When Si2CO6 (C2) (-1% uniaxial strain along [010]) is calculated with DFT (PBE), the lattice parameter along the a axis is 7.682 angstrom, the lattice parameter b is 4.831 angstrom, the c lattice constant is 5.161 angstrom, the volumetric mass density is 2.847 g/cm3, the average distance from each atom to its closest neighbor is 1.494 angstrom and the minimum distance from O to its nearest neighbors is 1.395 angstrom. We ran PBE+D3(BJ) on NbWS3Se (P3m1) (-2.4% biaxial strain in the (0001) plane) and found that its lattice parameter along the a axis is 3.179 angstrom, its c lattice constant is 12.18 angstrom, its volumetric mass density is 7.040 g/cm3, its average distance from each atom to its closest neighbor is 2.441 angstrom, its minimum distance from Se to its nearest neighbors is 2.525 angstrom and its maximum first-shell Se–neighbour separation r_max is 2.525 angstrom. When SiWO5 (I4mm) (at 3 GPa) is calculated with DFT (PBE), the lattice parameter along the a axis is 4.937 angstrom, the c lattice constant is 8.498 angstrom, the volumetric mass density is 4.682 g/cm3 and the average distance from each atom to its closest neighbor is 1.716 angstrom. We ran PBE+D3(BJ) on SnReS2Se2 (P3m1) and found that its lattice parameter along the a axis is 3.487 angstrom, its c lattice constant is 11.90 angstrom, its volumetric mass density is 6.983 g/cm3, its average distance from each atom to its closest neighbor is 2.545 angstrom, its minimum distance from Sn to its nearest neighbors is 2.581 angstrom and its maximum first-shell Sn–neighbour separation r_max is 2.702 angstrom. When La2Co12As7 (P-6) is calculated with DFT (PBE), the lattice parameter along the a axis is 9.437 angstrom and the c lattice constant is 3.819 angstrom. When NbSi3C2Ge2 (P3m1) (at 4 GPa) is calculated with DFT (PBEsol), the lattice parameter along the a axis is 3.013 angstrom, the c lattice constant is 28.38 angstrom, the volumetric mass density is 5.155 g/cm3, the average distance from each atom to its closest neighbor is 2.116 angstrom, the minimum distance from Si to its nearest neighbors is 1.824 angstrom and the (V − V_0)/V_0 is -2.751 %. We ran DFT (PBE) on SiC (P3m1) and found that its lattice parameter along the a axis is 3.094 angstrom, its c lattice constant is 12.66 angstrom, its volumetric mass density is 3.171 g/cm3 and its average distance from each atom to its closest neighbor is 1.895 angstrom. Experiment gives SiC (hexagonal, P63mc) a density of 3.2 g/cm³ (300 K). We ran DFT (PBE) on Pt2PdNiSi4 (Pm) (at 12 GPa) and found that its lattice parameter along the a axis is 5.424 angstrom, its lattice parameter b is 3.444 angstrom, its c lattice constant is 5.852 angstrom, its volumetric mass density is 10.14 g/cm3, its average distance from each atom to its closest neighbor is 2.359 angstrom and its minimum distance from Pt to its nearest neighbors is 2.348 angstrom. We ran DFT (PBEsol) on vesignieite (BaH2Cu3V2O10) (C2/m) (-1% biaxial strain in the (010) plane) and found that its lattice parameter along the a axis is 10.08 angstrom, its lattice parameter b is 6.058 angstrom, its c lattice constant is 7.711 angstrom, its volumetric mass density is 4.772 g/cm3, its average distance from each atom to its closest neighbor is 1.621 angstrom and its minimum distance from Cu to its nearest neighbors is 1.868 angstrom. In experiments on BaH2Cu3V2O10 (C2/m), a = 10.271, b = 5.911, c = 7.711 Å (on the paper's own axes). In experiments on unstrained BaH2Cu3V2O10 (vesignieite), the density is 4.604 g/cm³ (single crystal, observed specific gravity). We ran PBE+D3(BJ) on Hf5S6Se4 (Cm) (-3% biaxial strain in the (001) plane) and found that its lattice parameter along the a axis is 30.57 angstrom, its lattice parameter b is 3.540 angstrom, its c lattice constant is 5.991 angstrom, its volumetric mass density is 7.174 g/cm3, its average distance from each atom to its closest neighbor is 2.546 angstrom and its minimum distance from Hf to its nearest neighbors is 2.508 angstrom. We ran PBE+D3(BJ) on BeCl2 (P-3m1) (-0.8% uniaxial strain along [1-100]) and found that its lattice parameter along the a axis is 3.216 angstrom, its volumetric mass density is 2.558 g/cm3, its average distance from each atom to its closest neighbor is 2.228 angstrom, its minimum distance from Cl to its nearest neighbors is 2.228 angstrom, its maximum first-shell Cl–neighbour separation r_max is 2.256 angstrom and its mean transverse normal strain is 0.225 %. When unstrained BeCl2 (orthorhombic, Ibam) is measured, the density is 1.9 g/cm³. We ran rev-vdW-DF2 on W3MoSe4Te4 (P3m1) (-1% biaxial strain in the (0001) plane) and found that its lattice parameter along the a axis is 3.385 angstrom, its c lattice constant is 27.43 angstrom, its volumetric mass density is 8.993 g/cm3, its average distance from each atom to its closest neighbor is 2.619 angstrom, its minimum distance from Se to its nearest neighbors is 2.542 angstrom and its maximum first-shell Se–neighbour separation r_max is 2.557 angstrom. When WVO4 (Cmmm) (+0.5% biaxial strain in the (010) plane) is calculated with DFT (PBE), the lattice parameter along the a axis is 6.678 angstrom, the lattice parameter b is 6.840 angstrom, the c lattice constant is 2.876 angstrom, the volumetric mass density is 7.553 g/cm3, the average distance from each atom to its closest neighbor is 1.971 angstrom and the minimum distance from O to its nearest neighbors is 1.948 angstrom. We ran DFT (PBEsol) on Ag2NiSn (P4/nmm) (+2% biaxial strain in the (110) plane) and found that its lattice parameter along the a axis is 4.149 angstrom, its c lattice constant is 7.637 angstrom, its volumetric mass density is 9.939 g/cm3, its average distance from each atom to its closest neighbor is 2.704 angstrom, its minimum distance from Ni to its nearest neighbors is 2.611 angstrom and its maximum first-shell Ni–neighbour separation r_max is 2.995 angstrom. We ran DFT (PBE) on Ga3Al3N5As (Cm) (-1% biaxial strain in the (001) plane) and found that its lattice parameter along the a axis is 12.20 angstrom, its lattice parameter b is 3.265 angstrom, its c lattice constant is 7.935 angstrom, its volumetric mass density is 4.746 g/cm3, its average distance from each atom to its closest neighbor is 1.979 angstrom and its minimum distance from Ga to its nearest neighbors is 1.958 angstrom. We ran DFT (PBEsol) on SnSiO4 (Cmmm) (-3% biaxial strain in the (001) plane) and found that its lattice parameter along the a axis is 6.087 angstrom, its lattice parameter b is 6.244 angstrom, its c lattice constant is 3.023 angstrom, its volumetric mass density is 6.093 g/cm3, its average distance from each atom to its closest neighbor is 1.816 angstrom and its minimum distance from Si to its nearest neighbors is 1.710 angstrom. We ran DFT (PBEsol) on GeSi5 (Imm2) and found that its lattice parameter along the a axis is 3.874 angstrom, its lattice parameter b is 11.62 angstrom, its c lattice constant is 5.478 angstrom, its volumetric mass density is 2.870 g/cm3 and its average distance from each atom to its closest neighbor is 2.361 angstrom. When FeWSn2 (P21) (+2.4% biaxial strain in the (010) plane) is calculated with DFT (PBE), the lattice parameter along the a axis is 5.458 angstrom, the lattice parameter b is 5.023 angstrom, the c lattice constant is 5.465 angstrom, the volumetric mass density is 10.60 g/cm3, the average distance from each atom to its closest neighbor is 2.672 angstrom and the minimum distance from W to its nearest neighbors is 2.785 angstrom. When Ga2TeSe (P-6m2) is calculated with PBE+D3(BJ), the lattice parameter along the a axis is 3.935 angstrom, the c lattice constant is 16.28 angstrom, the volumetric mass density is 5.264 g/cm3, the average distance from each atom to its closest neighbor is 2.517 angstrom, the minimum distance from Se to its nearest neighbors is 2.528 angstrom and the maximum first-shell Se–neighbour separation r_max is 2.528 angstrom. When Ga3AlO6 (R3) (+1% biaxial strain in the (0001) plane) is calculated with DFT (PBE), the lattice parameter along the a axis is 5.050 angstrom, the c lattice constant is 13.41 angstrom, the volumetric mass density is 5.584 g/cm3, the average distance from each atom to its closest neighbor is 1.938 angstrom, the minimum distance from Al to its nearest neighbors is 1.910 angstrom and the maximum first-shell Al–neighbour separation r_max is 1.996 angstrom. When Sm2Fe17C2 (C2/m) is calculated with DFT (PBE), the lattice parameter along the a axis is 9.632 angstrom, the lattice parameter b is 8.683 angstrom, the c lattice constant is 6.483 angstrom and the conventional unit cell angle β is 98.50 °. We ran DFT (PBE) on Ti2TaNb3N6 (Cm) (-2.4% biaxial strain in the (100) plane) and found that its lattice parameter along the a axis is 13.59 angstrom, its lattice parameter b is 3.005 angstrom, its c lattice constant is 6.043 angstrom, its volumetric mass density is 8.815 g/cm3, its average distance from each atom to its closest neighbor is 2.110 angstrom and its minimum distance from Ta to its nearest neighbors is 2.120 angstrom. We ran DFT (PBE) on Ni4FeRu3 (R-3m) and found that its lattice parameter along the a axis is 5.175 angstrom, its c lattice constant is 12.68 angstrom, its volumetric mass density is 10.06 g/cm3, its average distance from each atom to its closest neighbor is 2.587 angstrom, its minimum distance from Ru to its nearest neighbors is 2.587 angstrom and its maximum first-shell Ru–neighbour separation r_max is 2.588 angstrom. We ran r2SCAN meta-GGA on RhCu (Cmmm) and found that its lattice parameter along the a axis is 2.687 angstrom, its lattice parameter b is 4.468 angstrom, its c lattice constant is 4.346 angstrom, its volumetric mass density is 10.60 g/cm3, its average distance from each atom to its closest neighbor is 2.555 angstrom and its minimum distance from Cu to its nearest neighbors is 2.555 angstrom. We ran DFT (PBEsol) on D022 VNi3 and found that its lattice parameter along the a axis is 3.480 angstrom, its c lattice constant is 7.110 angstrom, its volumetric mass density is 8.758 g/cm3, its average distance from each atom to its closest neighbor is 2.460 angstrom, its minimum distance from Ni to its nearest neighbors is 2.460 angstrom and its maximum first-shell Ni–neighbour separation r_max is 2.487 angstrom. When it is measured, a = 3.542, c = 7.173 Å (D022). When Ti2SiGe (Pmmm) (at 5 GPa) is calculated with DFT (PBE), the lattice parameter along the a axis is 3.631 angstrom, the lattice parameter b is 3.771 angstrom, the c lattice constant is 4.337 angstrom, the volumetric mass density is 5.492 g/cm3, the average distance from each atom to its closest neighbor is 2.618 angstrom and the minimum distance from Si to its nearest neighbors is 2.618 angstrom. We ran DFT (PBE) on Sc4AlN5 (C2/m) (+3% biaxial strain in the (010) plane) and found that its lattice parameter along the a axis is 10.71 angstrom, its lattice parameter b is 3.101 angstrom, its c lattice constant is 7.923 angstrom, its volumetric mass density is 3.998 g/cm3, its average distance from each atom to its closest neighbor is 2.207 angstrom and its minimum distance from Al to its nearest neighbors is 2.157 angstrom. When SnSiC2 (P-4m2) (+1.5% biaxial strain in the (110) plane) is calculated with DFT (PBEsol), the lattice parameter along the a axis is 3.309 angstrom, the c lattice constant is 4.790 angstrom, the volumetric mass density is 5.412 g/cm3, the average distance from each atom to its closest neighbor is 1.993 angstrom, the minimum distance from Si to its nearest neighbors is 1.939 angstrom and the maximum first-shell Si–neighbour separation r_max is 1.939 angstrom. We ran DFT (PBE) on GeSi5N8 (Pm) and found that its lattice parameter along the a axis is 7.723 angstrom, its lattice parameter b is 2.957 angstrom, its c lattice constant is 7.746 angstrom, its volumetric mass density is 3.517 g/cm3, its average distance from each atom to its closest neighbor is 1.751 angstrom and its conventional unit cell angle β is 119.8 °. When TaW2N3 (Amm2) (+3% biaxial strain in the (100) plane) is calculated with DFT (PBEsol), the lattice parameter along the a axis is 2.820 angstrom, the lattice parameter b is 2.959 angstrom, the c lattice constant is 15.38 angstrom, the volumetric mass density is 15.28 g/cm3, the average distance from each atom to its closest neighbor is 2.212 angstrom and the minimum distance from Ta to its nearest neighbors is 2.219 angstrom. We ran DFT (PBEsol) on NbWC (P3m1) (+1% uniaxial strain along [11-20]) and found that its lattice parameter along the a axis is 3.082 angstrom, its c lattice constant is 4.741 angstrom, its volumetric mass density is 12.22 g/cm3, its average distance from each atom to its closest neighbor is 2.129 angstrom, its minimum distance from Nb to its nearest neighbors is 2.164 angstrom and its maximum first-shell Nb–neighbour separation r_max is 2.173 angstrom. When Sc5In2GaN8 (Cm) is calculated with DFT (PBEsol), the lattice parameter along the a axis is 20.86 angstrom, the lattice parameter b is 3.181 angstrom, the c lattice constant is 5.500 angstrom, the volumetric mass density is 5.818 g/cm3, the average distance from each atom to its closest neighbor is 2.214 angstrom and the conventional unit cell angle β is 95.74 °.